Simulation summary

CaGa2P2O7 in R32 / LDA (remark: doubtful) / electron effective mass 2.41 m_e
M-YTaO4 in C2/c, +3% uniaxial strain along [100] / r2SCAN / volume 12.4 Å³/atom [experimental value: unstrained YTaO4 (P2/c): volume = 12.21 Å³/atom (diffraction)]
Ca3VO4 in P2/c / PET-OMat-S (machine-learned potential) / bulk modulus 115 GPa
Ag2ZnGeS4 in Pc / PBEsol+D3(BJ) / volume 20.4 Å³/atom